Calculated properties

[GFN1-xTB (tight binding)] Nb3TaS8 (P2/m), +1.5% biaxial strain parallel to (001), zero out-of-plane strain (remark: doubtful: this method may have relaxed the cell to another structure than the given one): density of states within about 0.4 eV of the Fermi level = 1.198 states/eV per atom, energy relative to the unstrained cell = 4.866 meV/atom, mean in-plane stress, positive in tension = 2.844 GPa
[DFT-PBE] GaScN2 (R-3m): lattice constant a = 3.142 Å, lattice constant c = 14.95 Å, density = 5.562 g/cm³, mean distance to the nearest neighbour = 2.188 Å, shortest distance from N to its first shell of neighbours = 2.176 Å, longest distance from N to its first shell of neighbours = 2.226 Å
[DFT-PBE] HgPbS2 (P3m1), at the lattice parameters of PbCdS2: hole mass (harmonic mean over directions) = 0.701 m_e
[SCAN] gamma-Si3N4: computed smallest direct gap = 4.008 eV [expt.: band gap 5.05 eV]
[DFT-PBE] Na2Te (P63/mmc): volume = 28.3 Å³ per atom [expt.: Na2Te (Fm-3m): volume 32.42 Å³/atom (diffraction)]
[DFT-PBEsol] InCu3 (P-3m1): formation energy = 0.24 eV per atom
[PW91] MnAuC2O6 (R-3), under an applied pressure of 10 GPa: volume = 10.2 Å³ per atom
[MACE-MPA-0 (machine-learned potential)] Al2Ru (I4/mmm): volume = 13.8 Å³ per atom
[PET-OMat-S (machine-learned potential)] delta-TiCu (P4/mmm) (remark: doubtful: it relaxed to a cell whose proportions differ from the given one's by over 8%; without LO-TO splitting): highest zone-center phonon frequency = 212 cm⁻¹
[PET-OMat-S (machine-learned potential)] Cu2CdPb (Fm-3m): formation energy = 0.23 eV per atom
[DFT-PBE] KLuAg8Sb4 (C2/m): density = 8.120 g/cm³, mean distance to the nearest neighbour = 2.896 Å, lattice constant a = 16.88 Å, lattice constant b = 4.597 Å, lattice constant c = 8.563 Å, β of the conventional cell = 105.6 °
[DFT-r2SCAN] InSc2Y3N6 (P2/m): mean distance from the In site to its 4 nearest neighbours = 2.410 Å
[PW91] Re3B (Cmcm), under an applied pressure of 9 GPa: density of states within about 0.2 eV of the Fermi level = 0.544 states/eV per atom
[DFT-PBEsol] PbAgNiFe (P4mm): formation energy = 0.43 eV per atom
[DFT-PBE] NbTaNa2O6 (P4/m): bulk modulus = 135 GPa
[GFN1-xTB (tight binding)] PbSi5N8 (Pm) (remark: without LO-TO splitting): highest zone-center phonon frequency = 968 cm⁻¹
[PET-OMat-S (machine-learned potential)] Cd3SSeTe (P3m1): lowest optical phonon at the zone centre (negative if imaginary) = 27.18 cm⁻¹
[GFN1-xTB (tight binding)] AlGa4SbAs4 (R3m): lowest optical phonon at the zone centre (negative if imaginary) = 24.78 cm⁻¹
[DFT-PBEsol] HfTiN2 (P4/mmm): bulk modulus = 290 GPa
[DFT-PBEsol] InBN2 (P3m1): lowest optical phonon at the zone centre (negative if imaginary) = 175.2 cm⁻¹
[SevenNet-l3i5 (machine-learned potential)] Sn6CuAu5 (P-3m1), (0001)-plane biaxial strain: +0.8%: energy relative to the unstrained cell = 0.677 meV/atom, mean in-plane stress, positive in tension = 0.581 GPa
[DFT-PBE] TiBaO3 (Amm2), +1.5% biaxial strain parallel to (001), zero out-of-plane strain: energy relative to the unstrained cell = 5.330 meV/atom, mean in-plane stress, positive in tension = 4.368 GPa
[DFT-r2SCAN] CaCl2 (Fm-3m): shear modulus (Hill average) = 14.73 GPa, Young's modulus (Hill average) = 39.72 GPa, elastic constant C11 = 96.77 GPa, elastic constant C12 = 17.09 GPa, elastic constant C44 = 6.43 GPa
[DFT-r2SCAN] SrRb3 (Pm-3m): lattice constant a = 6.913 Å, density = 1.729 g/cm³, mean distance to the nearest neighbour = 4.888 Å
[DFT-PBEsol] ZrTiBa2O6 (P4/mmm), at the lattice parameters of Ba2HfZrO6: mean distance to the nearest neighbour = 2.230 Å, mean distance from the Ti site to its 6 nearest neighbours = 2.047 Å
[DFT-PBE] GeC2O6 (C222) (remark: doubtful): hole mass (harmonic mean over directions) = 2.385 m_e
[LAK] V2O5 (Cmmm): computed smallest direct gap = 0.969 eV [expt.: V2O5 (Pmmn): smallest direct gap 2.3 eV (powder, diffuse reflectance)]
[HSE06@PBE] AlB3N4 (Pmm2), at 0.5 GPa: computed band gap = 3.86 eV
[DFT-PBEsol] Ga3InCd2O8 (R-3m), (0001)-plane biaxial strain: +1.2%: lattice constant a = 6.207 Å, lattice constant c = 15.41 Å, density = 6.557 g/cm³, mean distance to the nearest neighbour = 2.056 Å, shortest distance from Cd to its first shell of neighbours = 2.168 Å, longest distance from Cd to its first shell of neighbours = 2.181 Å
[DFT-PBE] Sn2Mn2PrSm2 (Cmcm): formation energy = -0.19 eV per atom
[DFT-PBE] ZrHf3S4Se4 (P3m1), (0001)-plane biaxial strain: +0.8%: mean electron effective mass = 0.54 electron masses
[PBE+D3(BJ)] MoNbS3Se (P3m1), (0001)-plane biaxial strain: +1.2%: density of states within about 0.2 eV of the Fermi level = 0.461 states/eV per atom, energy relative to the unstrained cell = 3.633 meV/atom, mean in-plane stress, positive in tension = 2.800 GPa